Computed values

When Pb₂ZrTiO₆ [P4mm] (-4.5% biaxial strain in the (001) plane, other dimensions held) is calculated with PBE, the E_strain is 59.47 meV per atom and the half-trace of the in-plane stress tensor (compression negative) is -16.37 GPa. We ran r2SCAN on W4VN5 [I4/m] (at 4.5 GPa) and found that its spin polarization P close to the Fermi level is 55.03 %. When MgNiTe2 [P-4m2] is calculated with PBEsol, the DOS at EF is 0.742 states/eV per atom and the average electron speed at the Fermi level is 4.132 10⁵ m/s. When α-GaN is calculated with GW (G0W0 from PBE), the calculated minimum direct band gap is 3.111 eV. In experiments on GaN (P63mc), the band gap is 3.4 eV (wurtzite, optical). When a free-standing 2D crystal of MoReSe₄ (+0.75% biaxial strain in its plane) is calculated with PBEsol, the mean nearest-neighbour (NN) spacing is 2.506 Å, the out-of-plane distance between the outermost atoms is 3.560 Å, the shortest Se–X distance (X in the first shell) is 2.487 Å and the longest Se–X distance (X = first-shell neighbor) is 2.583 Å. We ran HSE06@PBE on Al₂InGa₃As₆ [P31m] (-0.8% biaxial strain in the (0001) plane) and found that its calculated E_gap is 1.3 eV. We ran LDA on HfZrNb₂O₈ [P2] (remark: doubtful: it includes the strain energy of another functional's geometry) and found that its formation energy from the elements is -3.4 eV/atom. When SnCaHf₂O₆ [Amm2] is calculated with r2SCAN, the effective mass of electrons is 0.84 m0. We ran Stillinger-Weber (force field) on CdZn₄Se₅ [I4̄m2] (+0.8% uniaxial strain along [110]) and found that its E_strain is 0.298 meV per atom and its uniaxial stress (+ tensile, − compressive) is 0.505 GPa. When GdPtBi [P4₂/mmc] is calculated with LDA (VWN) (remark: doubtful), the DOS within ~0.2 eV of EF is 0.856 states/eV per atom and the spin polarization P close to the Fermi level is -35.56 %. When HfZr₂TiN₂ [Amm2] is calculated with PBEsol, the unit cell dimension a is 3.197 Å, the lattice parameter b is 7.618 Å, the lattice constant c is 7.215 Å, the ρ is 8.255 g/cm^3 and the mean nearest-neighbour (NN) spacing is 2.165 Å. When YSc₄N₅ [Immm] (+0.8% biaxial strain in the (001) plane) is calculated with r2SCAN, the longest Sc–X distance (X = first-shell neighbor) is 2.337 Å and the perpendicular strain ε⊥ along the (001) normal is -0.358 %. When TiMoRe₂ [Fm3̄m] (-2% biaxial strain in the (110) plane) is calculated with PBE, the ρ is 14.40 g/cm^3, the mean nearest-neighbour (NN) spacing is 2.651 Å, the shortest Mo–X distance (X in the first shell) is 2.653 Å, the longest Mo–X distance (X = first-shell neighbor) is 2.717 Å and the perpendicular strain ε⊥ along the (110) normal is 1.650 %. When a free-standing 2D crystal of VTe₂ (on the lattice of CrTe2) is calculated with RPBE, the workfunction is 4.6 eV. We ran rev-vdW-DF2 on ZrSi₂C₂Sn [P3m1] and found that its V/N is 15 Å^3/atom. We ran SevenNet-l3i5 (machine-learned potential) on TaMo [Pm-3m] (+0.5% biaxial strain in the (111) plane) and found that its E_strain is 0.654 meV per atom and its half-trace of the in-plane stress tensor (compression negative) is 1.236 GPa.